Simulation summary

## Sm3NiAlS7 (#173)
PBE results
a-axis lattice constant: 9.734 angstrom
unit-cell edge length c: 6.209 angstrom

## ordered Al0.5Ga0.5P (#156)
MACE-MPA-0 (machine-learned potential) results
bulk modulus B0: 87 GPa

## NbWMo2 (Pm), -3% biaxial strain in the (001) plane
PET-OMAD-S (machine-learned potential) results
atomic volume: 15.5 Å^3/atom

## titanium monosulfide (TiS) (#187), +1% uniaxial strain along [0001]
PET-OMAD-S (machine-learned potential) results
strain energy Es: 1.372 meV/atom
uniaxial normal stress (compression negative): 2.944 GPa

## ordered Ta0.4Nb0.6C (#187)
revTPSS results
DOS near EF (about ±0.2 eV): 0.794 states/eV per atom

## HfSn2SiO8 (Pmmm), +2% biaxial strain in the (001) plane, other dimensions held
rSCAN results
harmonic average of the effective mass of holes over crystal directions: 2.064 m₀

## Hf6TiC7 (#166)
r²SCAN results
atomic volume: 12.1 Å^3/atom

## rutile titanium dioxide, +1% biaxial strain in the (001) plane
PBEsol results
atomic volume: 10.5 Å^3/atom
measured: unstrained TiO2 (P42/mnm): volume 10.38 Å³/atom (diffraction)

## MnFePt2Ni4 (C2/m), +2.25% uniaxial strain along [001], other dimensions held
RPBE results
DOS near EF (about ±0.2 eV): 0.719 states/eV per atom
DOS spin polarization near EF: -45.30 %
largest single-site spin moment (m_max): 3.517 μ_B

## ordered W0.5Mo0.5O3 (#99), at 1.5 GPa
MACE-MPA-0 (machine-learned potential) results
atomic volume: 14.4 Å^3/atom

## HfZrTiN3 (#44), -1.5% uniaxial strain along [100]
PBEsol results
distance from N to its farthest first-shell neighbor: 2.278 angstrom
mean transverse strain ε_trans: 0.403 %

## ordered Rb0.5Li0.5TaO3 (#225), at 2.5 GPa
PBEsol results
atomic volume: 12.5 Å^3/atom